Computed values

When the (100) surface of Hf4BN3 (space group Pm-3m) is calculated with r²SCAN (remark: on the Hf2BN side of (100), next to B and Hf, at a higher saddle than the lowest, with the bond at 1.28 Å), the transition-state energy for splitting N2 in r2SCAN is 1.034 eV.
We ran r²SCAN on SrNi3Ge2 (space group P63/mmc) and found that its formation energy is -0.46 eV/atom.
We ran r²SCAN+U+rVV10 on tungsten violet oxide (W18O49) (space group P2/m, No. 10) (remark: the magnetic order is undecided) and found that its largest atomic moment is 0.43 μB, its magnetisation is 0.00 T, its size of the spin polarisation at Fermi level is 0.00 % and its lead of parallel spins over the best other order is -8 meV per magnetic atom.
We ran HSE06 on ordered Mg0.5Cd0.5SiAs2 (space group I-4, No. 82) and found that its formation energy is -0.29 eV/atom.
We ran r²SCAN on Ba3Np2O7 (space group I4/mmm, No. 139) and found that its formation energy is -3.30 eV/atom.
When thortveitite-type Sc2Ge2O7 (space group C2/m) is calculated with r²SCAN, the static permittivity that screens a point charge is 16.9.
When Pb16Tm7LuSb8O48 (space group C2, No. 5) is calculated with r²SCANh (remark: 4f moments left out), the magnetic moment is 0.00 μB/atom.
When B2 FeCo is calculated with OFR2, the largest atomic moment is 2.88 μB, the magnetisation is 2.41 T, the size of the spin polarisation at Fermi level is 54 % and the lead of parallel spins over the best other order is 240 meV per magnetic atom. As measured, it has an ordered moment of 2.9 μB (for Fe, ordered alloy, neutron diffraction and magnetometer) and a saturation magnetisation of 2.433 T (wairauite).
When Y2ReC2 (space group Pnma, No. 62) is calculated with r²SCAN+rVV10, the density is 7.82 g/cm³, the energy above competing phases is -49 meV/atom, the cohesive energy is 6.98 eV/atom and the states at Fermi level is 0.38 per eV per atom.
When MgGeP2 (space group I-42d) is calculated with HSE06, the theoretical least direct gap is 2.10 eV. As measured, MgGeP2 (sphalerite, F-43m) has a band gap of 2.0 eV.
We ran r²SCAN+rVV10 on the (20-3) surface of SiAs2Se4 (space group Cm) (remark: may be polar) and found that its surface energy is 0.31 J/m2.
We ran an optimally tuned hybrid (PBE-based, with a spin-orbit correction) on Bi7Ta3O18 (space group P1, No. 1) and found that its theoretical excess of the least direct gap over the band gap, by the optimally tuned hybrid is 0.16 eV.
We ran r²SCAN on GdTl (space group P4/mmm, No. 123) and found that its shear modulus is 23 GPa and its Young's modulus is 61 GPa.
When a Fe2Co3Ga(10-14) slab (space group P-3m1, No. 164) is calculated with r²SCAN, the adsorption energy of F by r2SCAN is -1.253 eV.
We ran G0W0 with spin-orbit coupling on Bi8NbSb7O32 (space group P-1, No. 2) and found that its theoretical band gap is 4.27 eV.
When a Ba2NbO(PO4)2F(010) slab (space group P1, No. 1) is calculated with r²SCAN, the surface energy is 0.39 J/m2.
When Fe2Al3Si3 (space group P21/c, No. 14) is calculated with r²SCAN, the magnetic moment is 0.00 μB/atom.
When Sc2Co12Ge7 (space group P-6, No. 174) is calculated with r²SCAN, the elongation of the equilibrium shape is 1.13, the flatness of the equilibrium shape is 1, the mean surface energy of the equilibrium shape is 1.60 J/m², the formation energy of a 5 nm particle is -0.023 eV per atom and the sphericity of the equilibrium shape is 0.96.
We ran r²SCAN on Sr5Cd3 (space group I4/mcm, No. 140) and found that its volume is 39.4 Å³/atom. Experimentally, it has a volume of 39.42 Å³/atom (diffraction).
When ScZr5N6 (space group C2/m, No. 12) is calculated with PBEsol, the shear modulus is 165 GPa and the Young's modulus is 408 GPa.
When La3HfBi5 (space group P63/mcm, No. 193) is calculated with r²SCAN, the density is 9.85 g/cm³, the energy above competing phases is -32 meV/atom, the cohesive energy is 4.25 eV/atom and the states at Fermi level is 0.33 per eV per atom.
We ran r²SCAN on Ni2RhB (space group Cmcm, No. 63) (remark: the magnetic order is undecided) and found that its largest atomic moment is 0.21 μB, its magnetisation is 0.16 T, its size of the spin polarisation at Fermi level is 40 % and its lead of parallel spins over the best other order is 2 meV per magnetic atom.
We ran r²SCAN on UNb2O7 (space group Cmcm) and found that its formation energy is -3.13 eV/atom.
We ran DD-r²SCANH with spin-orbit coupling on HgZn2Se3 (space group Cc, No. 9) and found that its excess of the least direct gap over the band gap by DD-r2SCANH is 0.00 eV.
We ran r²SCAN on CaFe2O4-type strontium yttrate and found that its bulk modulus is 121 GPa.
We ran revTPSS on DyCu4Al8 (space group I4/mmm, No. 139) and found that its density is 5.43 g/cm³ and its states at Fermi level is 0.26 per eV per atom.
We ran r²SCAN+rVV10, against HSE06's band edges on Bi on S's site in cinnabar (HgS) (space group P3221) and found that its defect's donor level, below the conduction-band bottom is 1.35 eV, its defect's acceptor level, above the valence-band top is 1.28 eV, its defect's deepest level, from the nearer band edge is 0.93 eV, its peak of the defect's emission is 0.90 eV and its defect's classical barrier to capture is 0.52 eV.
When a ThCoBC(001) slab (space group P4/nmm, No. 129) is calculated with RPBE, the adsorption energy of O by RPBE is -1.145 eV.
When FeGa2F9 (space group P-3m1, No. 164) is calculated with r²SCAN+rVV10, the shear modulus is 59 GPa and the Young's modulus is 153 GPa.
When stannite CuZn2InS4 (space group I-42m, No. 121) is calculated with the study of doping limits (r²SCAN, against HSE06's band edges), the n-type doping limit below the conduction-band bottom is 0.44 eV, the p-type doping limit above the valence-band top is 0.43 eV and the higher doping limit is 0.44 eV.
When a Ta2Ru(103) slab (space group I4/mmm, No. 139) (slab: large) is calculated with RPBE, the adsorption energy of CO by RPBE is -1.979 eV.
We ran RPBE on the (111) surface of Ti3Zn3N (space group Fd-3m) and found that its adsorption energy of O by RPBE is -3.235 eV.